Simulation summary

[r²SCAN] ThSi2-type YSi2, Gd substitutional on Y, sublattice concentration 1/10: substitution energy E_sub = 0.0 eV
[LDA] FrTl2F7 (Cmmm), neutral H interstitial, 30-atom cell: total magnetization of the cell = 1 μB
[PBEsol] In3Ga3P2Sb2As2 (C2): excess enthalpy over a mechanical mixture of C222 In3Ga3P2Sb4 and C222 In3Ga3P2As4 = 5.990 meV atom⁻¹
[PBE0] ScAgSe2 (P-3m1, no. 164): computed largest spacing between adjacent energy levels near the Fermi level = 2.177 eV, computed E_gap (HOMO-LUMO) = 2.177 eV
[PBEsol+DMFT] RuB, (11-20) film, about 7 Å thick: largest paramagnetic-state d-shell local moment at long times = 0.161 μB, largest instantaneous d-electron local moment = 1.510 μB, mass enhancement factor = 1.196
[r²SCAN] In3Se (R-3m): N(E) within ~0.4 eV of EF = 0.370 states/eV per atom
[vdW-DF3-opt2] NaLiBeGeSe4 (I-4): heat of formation = -0.8 eV/atom
[r²SCAN] Ti5S4 (I4/m, no. 87): lattice constant a = 9.381 angstrom, length of lattice vector c = 3.364 angstrom, theoretical density = 4.123 g/cm3, average distance from each atom to its closest neighbor = 2.473 angstrom, shortest nearest-neighbor distance = 2.465 angstrom
[HSE06] GdPtSi, film with its surfaces parallel to the (110) planes, approximately 7 Å thick, with Pd on the outermost Pt sites: E_vac − EF = 3.8 eV
[BEEF-vdW] Sr2AlNbO6 (Fm-3m, no. 225), Na substitutional on Nb, sublattice concentration 1/4 (remark: doubtful: the moment doesn't fit the electron count, so bands are partly filled on this k-mesh): computed largest spacing between adjacent energy levels near the Fermi level = 2.741 eV, computed E_gap (HOMO-LUMO) = 0.000 eV
[r²SCAN+SOC] BaCaMgAu2 (I-4m2, no. 119), Cd substitutional on Mg, sublattice concentration 1/5: N(E) within ~0.4 eV of EF = 0.576 states/eV per atom
[LDA] Cd2Zn4S2Te3Se (C2) (remark: doubtful: it includes the strain energy of another functional's geometry): heat of formation = -0.4 eV/atom
[r²SCAN+SOC] Hf3Si2 (P4/mbm, no. 127), Pb substitutional on Hf (6-fold site), sublattice concentration 1/18 (remark: doubtful: it includes the strain energy of another functional's geometry): substitution energy E_sub = 3.9 eV
[TM] Ga4N3P (I-42m, no. 121), neutral P-site vacancy, 32-site supercell, all Δμ = 0 relative to the elemental phases: formation energy = 2.7 eV
[HSE06] Pt2Si3 (P63/mmc, no. 194), Au substitutional on Pt, sublattice concentration 1/16: N(E) within ~0.4 eV of EF = 0.227 states/eV per atom
[r²SCAN] La3IrO7 (Cmcm, no. 63): lattice constant a = 11.26 angstrom, b-axis lattice constant = 7.448 angstrom, length of lattice vector c = 7.616 angstrom, theoretical density = 7.500 g/cm3, average distance from each atom to its closest neighbor = 2.143 angstrom, avg. distance from La to its 4 NNs = 2.408 angstrom; vs observed: a = 11.21, b = 7.498, c = 7.611 Å (single crystal, single-crystal X-ray diffraction, on the paper's own axes)
[r²SCAN] LuSb2O4Cl (P4/mmm), neutral Sb-on-Lu antisite, 32-atom cell: average outward movement of the atoms coordinating the defect site = 0.062 angstrom, maximum host-atom displacement = 0.063 angstrom
[HSE06] KNO2 (P21/c, no. 14), (001) surface plane, 13.4 Å thick film: computed band gap Eg = 4.5 eV
[r²SCAN] TaNb8 (I4/mmm, no. 139), neutral N interstitial, 27-atom supercell: maximum host-atom displacement = 0.388 angstrom
[r²SCAN+D3(BJ)] NbSnS2Se2 (P-3m1, no. 164), Al substitutional on Sn, sublattice concentration 1/4: substitution energy E_sub = -1.5 eV
[r²SCAN] MgCdHgS3 (P3m1), Al substituting for Cd (site 1 of 2), 1 in 8: computed largest spacing between adjacent energy levels near the Fermi level = 0.854 eV, computed E_gap (HOMO-LUMO) = 0.000 eV
[PBEsol] Ti2Mo2AlC3 (P3m1, no. 156): heat of formation = -0.5 eV/atom
[HSE06] K2UO4 (Cmmm, no. 65), Nb substitutional on U, 25% Nb doping: computed largest spacing between adjacent energy levels near the Fermi level = 2.969 eV, computed E_gap (HOMO-LUMO) = 0.569 eV, total magnetization of the cell = 1 μB, largest local magnetic moment (spin contribution) = 0.279 μB
[optB88-vdW] Cs5CuBi2 (R-3m, no. 166), (10-10) surface plane, 9.3 Å thick film: computed band gap Eg = 0.0 eV